DFT results

Compound	Symmetry	Theory	Computed Eg [eV]	experimental value
TaPdAu2	Pmmn	r²SCAN	0.0	-
RbLaTi2O6	Amm2	HSE	3.6	-
PdPt3S4	Fmmm	r²SCAN	0.4	-
BiSnSe2Br	C2/m	HSE	0.7	-
BS	Pnnm	HSE	2.6	BS (rhombohedral layered r-BS, R-3m): band gap = 3.1 eV (powder, 300 K, UV-visible absorption spectroscopy)
NaHg2InO4	P-3m1	r²SCAN	0.0	-
AgBiCdF6	P-6	r2SCAN+rVV10	3.6	-
InAlS3	Cmc21	G0W0 with spin-orbit coupling	3.4	-
NaAlSeS	Pna21	DD-r2SCANH with spin-orbit coupling	5.2	-
Rb2PdH6	Fm-3m	HSE	4.5	-
CuZn4PS3	P3m1	DD-RSH-CAM with spin-orbit coupling	1.1	-
wurtzite CuI	-	HSE	2.6	CuI (F-43m): band gap = 3.0 eV